DFT results

Ni2CuSn [Fm-3m] (at 4 GPa) was studied in HSE06, where its volume equals 12.7 Å³ per atom. Experiment gives Ni2CuSn (Fm-3m) at ambient pressure a volume of 13.05 Å³/atom (diffraction). C<sub>5</sub>FeO<sub>5</sub> [C2/c] (at a pressure of 3 GPa) was studied in HSE06+D3, where its volume equals 13.3 Å³ per atom. As measured, C5FeO5 (C2/c) at ambient pressure has a volume of 16.01 Å³/atom (diffraction). C<sub>18</sub>H<sub>14</sub>O<sub>2</sub>Se<sub>2</sub> [P-1] was studied in SevenNet-l3i5+D3(BJ) (machine-learned potential), where its volume equals 10.9 Å³ per atom. Within PBEsol, Ca<sub>3</sub>SnNb<sub>2</sub>O<sub>9</sub> [P-3m1] is found to have a volume of 12.9 Å³ per atom.